IMgNZn in R3m, no. 160, under 8 GPa pressure; PBE; calculated band gap 0.00 eV
Al$_{4}$PSb$_{3}$ in P$\bar{4}$m2, no. 115, +1.5% [001]/[110] shear strain; HSE06@PBE; calculated band gap 1.38 eV
InS in Fm$\bar{3}$m, no. 225, under 1 GPa pressure; PBE+SOC; calculated band gap 0.00 eV [experiment: InS (orthorhombic, Pnnm) at ambient pressure: band gap = 2.11 eV (single crystal, 10 K, optical absorption)]
ClLiNNb in P$\bar{6}$m2, no. 187, (0001)-plane biaxial strain: +0.8%; PBE+D3(BJ); calculated band gap 0.00 eV
Al$_{2}$S$_{4}$Zn in Fd$\bar{3}$m, no. 227, under uniaxial strain of -0.8% in the [110] direction; HSE06@PBE; calculated band gap 3.34 eV [experiment: unstrained Al2S4Zn (spinel, Fd-3m): band gap = 3.42 eV]
Cl$_{4}$K$_{2}$Pt in P4/mmm, no. 123; HSE06@PBE; calculated band gap 3.38 eV
PtTe$_{2}$, freestanding sheet, uniaxial strain of +0.75% parallel to the shortest primitive vector; PBE+SOC; calculated band gap 0.37 eV
Li2NbBiO6 in R3, R3 order with 40% unlike pairs; PBEsol; calculated band gap 0.00 eV
BN in P-6m2, -1.6% biaxial strain in the (0001) plane; r2SCAN+rVV10; calculated band gap 4.98 eV [experiment: unstrained BN (P-6m2): optical gap = 6.04 eV (deep-UV cryogenic micro-photoluminescence of the exciton)]
orthorhombic SiSe2 in Ibam; rev-vdW-DF2; calculated band gap 1.45 eV [experiment: SiSe2 (phase not stated): band gap = 2.4 eV]
NaCrO2 in C2/m; LDA+U; calculated band gap 2.74 eV
GeN$_{8}$Sn$_{5}$ in F$\bar{4}$3m, no. 216; HSE06@PBE; calculated band gap 1.46 eV
Al$_{6}$Pt$_{6}$W in Cm, no. 8; PBEsol; calculated band gap 0.00 eV
AuMgN in F$\bar{4}$3m, no. 216; HSEsol; calculated band gap 0.00 eV
Al$_{2}$AsP in R3m, no. 160; HSE06@PBE; calculated band gap 2.10 eV
Mg2TlAlCl8 in Cmmm; revPBE; calculated band gap 3.48 eV
SnSSe, sheet; HSEsol; calculated band gap 0.76 eV
CdO$_{2}$Zn in P4/mmm, no. 123; LDA (VWN); calculated band gap 0.00 eV
CsCl-type AuLi, +1.5% [001]/[110] shear strain; PBEsol; calculated band gap 0.00 eV
α-AlO$_{4}$P, under 10 GPa pressure; HSE06; calculated band gap 7.97 eV [experiment: AlO4P (phase not stated) at ambient pressure: optical gap = 8.1 eV]
orthorhombic AsCu$_{3}$S$_{4}$, (001)-plane biaxial strain: +1.6%; LDA; calculated band gap 0.00 eV [experiment: unstrained AsCu3S4 (enargite, Pmn21): band gap = 1.3 eV]
Fe$_{3}$Mn in C2/m, no. 12, under uniaxial strain of +3% in the [001] direction; PBE; calculated band gap 0.00 eV
BaCaTi2O6 in P4/mmm; HSEsol; calculated band gap 3.27 eV
Pb2Cd2SnTe5 in R3m, +1.5% biaxial strain in the (0001) plane; PBEsol; calculated band gap 0.00 eV